{"formula": "Zn5SbO7F", "sg": "Cm", "xc": "HSE06 hybrid DFT", "theoretical E_g (direct) [eV]": 3.06, "density ρ [g/cm^3]": 6.05, "formation energy with respect to competing phases [meV/atom]": 13}
{"formula": "orthorhombic Al4SiC4", "sg": "#58", "xc": "HSE06 hybrid DFT", "theoretical E_g (direct) [eV]": 2.08, "experiment": "Al4SiC4 (hexagonal wurtzite-type Al4SiC4, P63mc): smallest direct gap = 3.2 eV (phase modulated spectroscopic ellipsometry)"}
{"formula": "cubic YBe3N3", "sg": "#223", "xc": "HSE06 hybrid DFT", "theoretical E_g (direct) [eV]": 2.83, "theoretical fundamental gap including spin–orbit effects [eV]": 2.50}
{"formula": "rhombohedral KNdTe2", "sg": "#166", "xc": "HSE06 hybrid DFT", "remark": "4f levels left out", "theoretical E_g (direct) [eV]": 2.75}